CuAl2AsSe2 (space group I-4m2) | HSE | mean atomic volume: 22.3 Å3/atom
Bi3O2S3 (space group C2/m) | r²SCAN | mean atomic volume: 20.9 Å3/atom [lab value: Bi3O2S3 (I4/mmm): volume 20.31 Å³/atom (diffraction)]
Cr8O21 (space group P-1) | r²SCAN+U | mean atomic volume: 14.0 Å3/atom
Ti4GaC2 (space group Cmcm) | r²SCAN+rVV10 | mean atomic volume: 12.9 Å3/atom
orthorhombic KNbO3 | r²SCAN+rVV10 | mean atomic volume: 12.9 Å3/atom [lab value: volume 12.94 Å³/atom (diffraction)]
Sr4Cu2O7 (space group Cmmm) | r²SCAN+rVV10 | mean atomic volume: 16.2 Å3/atom
CdMn2O4 (space group I41/amd) | r²SCAN | mean atomic volume: 11.9 Å3/atom
willemite-type Zn2GeO4 | HSE | mean atomic volume: 13.4 Å3/atom [lab value: volume 13.41 Å³/atom (diffraction)]
ZrV2H4 (space group I4_1/a) | r²SCAN | mean atomic volume: 8.3 Å3/atom
BaZn3Al2 (space group P6/mmm) | r²SCAN | mean atomic volume: 20.4 Å3/atom
Cd2Ge2AsP3 (space group C2) | r²SCAN+rVV10 | mean atomic volume: 22.9 Å3/atom
TaNbSe (space group P4/nmm) | vdW-DF-cx | mean atomic volume: 18.3 Å3/atom